{"compound": "α-Cs3Sb2Cl9", "space_group": "P-3m1", "method": "HSE06@PBE", "computed E_gap [eV]": 3.1, "experiment": "optical gap = 3.09 eV (powder)"}
{"compound": "HfPtS4", "space_group": "P2/m", "method": "optB88-vdW", "arithmetic mean of the Voigt and Reuss shear moduli [GPa]": 22.98, "isotropic Young's modulus in the Voigt–Reuss–Hill (VRH) scheme [GPa]": 57.83, "ν (Hill average)": 0.258}
{"compound": "Ga5N4As", "space_group": "R3m", "method": "PET-OMat-S (machine-learned potential)", "volume per atom [Å^3/atom]": 14}
{"compound": "thortveitite-type Y2Si2O7", "system": "+0.75% (100) biaxial strain", "method": "DFT (PBEsol)", "volume per atom [Å^3/atom]": 13, "experiment": "unstrained Y2Si2O7 (C2/m): volume = 12.92 Å³/atom (280 K, diffraction)"}
{"compound": "tetragonal Cd2HgSSe2", "space_group": "I-4m2", "method": "revPBE+D3(BJ)", "arithmetic mean of the Voigt and Reuss shear moduli [GPa]": 12.19, "isotropic Young's modulus in the Voigt–Reuss–Hill (VRH) scheme [GPa]": 34.01, "elastic constant C11 [GPa]": 75.65, "elastic constant C12 [GPa]": 37.06, "elastic constant C13 [GPa]": 49.35}
{"compound": "cubic PtO2", "space_group": "Fm-3m", "method": "SevenNet-l3i5 (machine-learned potential)", "volume per atom [Å^3/atom]": 9}
{"compound": "SnGe3Cl8", "space_group": "P-6m2", "method": "PET-OMat-S (machine-learned potential)", "remark": "doubtful: it includes the strain energy of another functional's geometry", "E_f [eV atom⁻¹]": -0.9}
{"compound": "Sr2PdO3", "space_group": "Immm", "system": "+3.6% biaxial strain in the (001) plane", "method": "DFT (PBE)", "energy relative to the unstrained structure [meV/atom]": 22.75, "mean biaxial stress (tension positive) [GPa]": 6.139}
{"compound": "rhombohedral ordered AlP0.2As0.8", "space_group": "R3m", "system": "+1% (0001) biaxial strain", "method": "DFT (PBEsol)", "volume per atom [Å^3/atom]": 23}
{"compound": "hexagonal MoTaS2Se2", "space_group": "P-6m2", "system": "under +3% shear between [11-20] and [1-100]", "method": "DFT-LDA", "computed E_gap [eV]": 0.0}
{"compound": "Eu2Re15Ge2", "space_group": "R-3m", "method": "PBE+U", "volume per atom [Å^3/atom]": 17}
{"compound": "orthorhombic GaAlAsSb", "space_group": "Pmm2", "system": "-1% (001) biaxial strain", "method": "DFT (PBE)", "remark": "without LO-TO splitting", "highest Γ-point phonon frequency [cm^-1]": 339}